Simulation summary

vacancy-ordered double perovskite cesium tellurium chloride
functional: r2SCAN
a-axis length: 10.57 angstrom
experiment: a = 10.47 Å (K2PtCl6 type (J1_1))

C (space group Ia-3), Al substituting for C, 1 in 32
functional: r2SCAN
a-axis length: 4.547 angstrom
average of the 4 shortest interatomic distances from the doping site: 1.869 angstrom
lattice volume change on a per-atom basis: 5.049 %

GeSi11 (space group Pmm2)
functional: PBE
a-axis length: 3.883 angstrom
unit-cell edge length b: 11.65 angstrom
lattice constant c: 5.482 angstrom

V2NbC3 (space group P-3m1)
functional: PBE
a-axis length: 3.031 angstrom
lattice constant c: 7.368 angstrom

TiLaKO4 (space group P4/nmm, no. 129)
functional: PBEsol
a-axis length: 3.816 angstrom
lattice constant c: 13.41 angstrom
crystal density: 4.928 g/cm³
mean distance to the closest neighbouring atom: 2.110 angstrom
min. internuclear distance: 1.743 angstrom
experiment: a = 3.842, c = 13.47 Å (298 K, X-ray powder diffraction)

CdI2-type magnesium chloride, substitutional Au on the Mg site (Au_Mg), substitution level 1/9
functional: PBE+D3(BJ)
a-axis length: 3.627 angstrom
lattice constant c: 5.884 angstrom
average of the 6 shortest interatomic distances from the doping site: 2.616 angstrom
lattice volume change on a per-atom basis: 2.098 %

AlB2-type niobium diboride (space group P6/mmm, no. 191)
functional: PBEsol
a-axis length: 3.095 angstrom
lattice constant c: 3.289 angstrom
experiment: a = 3.089, c = 3.303 Å (AlB2 type (C32), ideal composition, X-ray diffraction)

CoAgCu2 (space group Pmm2)
functional: PBEsol
a-axis length: 2.585 angstrom
unit-cell edge length b: 4.272 angstrom
lattice constant c: 4.548 angstrom

ordered Ge0.0625Si0.9375 (space group Cm, no. 8), substitutional Al on the Si site (Al_Si) (site 3 of 15), substitution level 1/45
functional: r2SCAN
a-axis length: 17.70 angstrom
unit-cell edge length b: 3.855 angstrom
lattice constant c: 12.72 angstrom
average of the 4 shortest interatomic distances from the doping site: 2.458 angstrom
lattice volume change on a per-atom basis: 0.543 %

SnZnAu2Te4 (space group I-42m, no. 121), substitutional Al on the Sn site (Al_Sn), substitution level 1/4
functional: PBEsol
a-axis length: 6.225 angstrom
lattice constant c: 12.55 angstrom
average of the 4 shortest interatomic distances from the doping site: 2.664 angstrom
lattice volume change on a per-atom basis: -1.635 %

MoS2 (molybdenum disulfide), atomically thin sheet
functional: LDA
a-axis length: 3.116 angstrom
mean distance to the closest neighbouring atom: 2.375 angstrom
thickness between the outermost atoms: 3.103 angstrom
average distance from S to its 3 nearest neighbors: 2.376 angstrom

WVCN (space group R3m, no. 160)
functional: PBE
a-axis length: 3.037 angstrom
lattice constant c: 14.91 angstrom
crystal density: 10.91 g/cm³
mean distance to the closest neighbouring atom: 2.072 angstrom
min. internuclear distance: 1.982 angstrom

AlScInLuO6 (space group R3, no. 146)
functional: r2SCAN
a-axis length: 5.350 angstrom
lattice constant c: 13.96 angstrom

ordered Si0.5Ge0.375Sn0.125 (space group P3m1, no. 156)
functional: PBEsol
a-axis length: 3.971 angstrom
lattice constant c: 13.17 angstrom
crystal density: 4.145 g/cm³
mean distance to the closest neighbouring atom: 2.412 angstrom
average distance from Ge to its 4 nearest neighbors: 2.466 angstrom

NbWTe4 (space group P-6m2), Sc substituting for Nb, 1 in 4
functional: rev-vdW-DF2
a-axis length: 3.621 angstrom
lattice constant c: 14.00 angstrom
average of the 6 shortest interatomic distances from the doping site: 2.861 angstrom
lattice volume change on a per-atom basis: 1.857 %

Pb4CdSTe4 (space group R3m)
functional: r2SCAN
a-axis length: 4.479 angstrom
lattice constant c: 54.71 angstrom
crystal density: 7.776 g/cm³
mean distance to the closest neighbouring atom: 3.125 angstrom
min. internuclear distance: 3.030 angstrom

TaTiSi4 (space group P21/m, no. 11), substitutional Bi on the Si site (Bi_Si) (site 2 of 4), 3.12% Bi-doped
functional: PBEsol
a-axis length: 7.123 angstrom
unit-cell edge length b: 3.587 angstrom
lattice constant c: 7.109 angstrom
average of the 6 shortest interatomic distances from the doping site: 2.740 angstrom
lattice volume change on a per-atom basis: 2.475 %

SnPb2Se3 (space group P-3m1, no. 164)
functional: r2SCAN
a-axis length: 4.332 angstrom
lattice constant c: 10.62 angstrom

AlScIn4N6 (space group P3m1, no. 156)
functional: PBEsol
a-axis length: 3.456 angstrom
lattice constant c: 16.72 angstrom
crystal density: 5.909 g/cm³
mean distance to the closest neighbouring atom: 2.070 angstrom
mean N NN distance: 2.060 angstrom

SrAl2Si2 (space group P-3m1)
functional: PBE
a-axis length: 4.204 angstrom
lattice constant c: 7.429 angstrom
crystal density: 2.887 g/cm³
mean distance to the closest neighbouring atom: 2.663 angstrom
min. internuclear distance: 2.535 angstrom
experiment: a = 4.183, c = 7.41 Å (single crystal, 90 K, single-crystal diffraction)

In3AsSb2 (space group P-3m1, no. 164)
functional: PBEsol
a-axis length: 4.123 angstrom
lattice constant c: 10.54 angstrom
crystal density: 7.097 g/cm³
mean distance to the closest neighbouring atom: 2.916 angstrom
min. internuclear distance: 2.840 angstrom

InAuO2 (space group R-3m, no. 166)
functional: r2SCAN
a-axis length: 3.325 angstrom
lattice constant c: 18.58 angstrom

ordered WS0.5Se0.5Te (space group P3m1, no. 156), substitutional As on the S site (As_S), substitution level 1/4
functional: r²SCAN+rVV10
a-axis length: 3.407 angstrom
lattice constant c: 13.47 angstrom
average of the 3 shortest interatomic distances from the doping site: 2.537 angstrom
lattice volume change on a per-atom basis: 0.578 %

hcp yttrium (space group P63/mmc, no. 194)
functional: PBEsol
a-axis length: 3.594 angstrom
lattice constant c: 5.587 angstrom
crystal density: 4.724 g/cm³
mean distance to the closest neighbouring atom: 3.480 angstrom
min. internuclear distance: 3.480 angstrom
experiment: a = 3.65, c = 5.73 Å (293 K), density 4.47 g/cm³ (hcp, 293 K)

Si6C5Ge (space group Pmm2, no. 25), substitutional B on the C site (B_C) (site 3 of 3), 10% B-doped
functional: r2SCAN
a-axis length: 3.138 angstrom
unit-cell edge length b: 9.782 angstrom
lattice constant c: 4.632 angstrom
average of the 4 shortest interatomic distances from the doping site: 1.966 angstrom
lattice volume change on a per-atom basis: 1.817 %

MoWSe4 (space group P-3m1)
functional: r²SCAN+D3(BJ)
a-axis length: 3.301 angstrom
lattice constant c: 26.08 angstrom

Cs2PdCl6 (cesium hexachloropalladate(IV)) (space group Fm-3m, no. 225)
functional: PBEsol
a-axis length: 10.16 angstrom
crystal density: 3.701 g/cm³
mean distance to the closest neighbouring atom: 2.607 angstrom
average distance from Cs to its 12 nearest neighbors: 3.600 angstrom
experiment: a = 10.16 Å (K2PtCl6 type)

B6P (space group R-3m), Si substituting for P, 1 in 4
functional: r2SCAN
a-axis length: 6.002 angstrom
lattice constant c: 11.90 angstrom
average of the 3 shortest interatomic distances from the doping site: 1.964 angstrom
lattice volume change on a per-atom basis: 1.409 %

Mn2CaSb2 (space group P-3m1, no. 164), substitutional Bi on the Sb site (Bi_Sb), substitution level 1/12
functional: PBE
a-axis length: 4.466 angstrom
lattice constant c: 7.480 angstrom
average of the 4 shortest interatomic distances from the doping site: 2.799 angstrom
lattice volume change on a per-atom basis: 0.663 %

NaLaSn2O6 (space group Amm2)
functional: PBE
a-axis length: 8.257 angstrom
unit-cell edge length b: 5.748 angstrom
lattice constant c: 5.749 angstrom
crystal density: 6.028 g/cm³
mean distance to the closest neighbouring atom: 2.197 angstrom
average distance from Na to its 12 nearest neighbors: 3.018 angstrom

Si3C (space group P3m1, no. 156), substitutional P on the C site (P_C), 25% P-doped
functional: PBE
a-axis length: 3.569 angstrom
lattice constant c: 5.884 angstrom
average of the 4 shortest interatomic distances from the doping site: 2.388 angstrom
lattice volume change on a per-atom basis: 9.315 %

In2ZnGeO6 (space group R-3, no. 148), substitutional Bi on the Ge site (Bi_Ge), substitution level 1/4
functional: PBE
a-axis length: 5.477 angstrom
lattice constant c: 14.23 angstrom
average of the 6 shortest interatomic distances from the doping site: 2.203 angstrom
lattice volume change on a per-atom basis: 6.109 %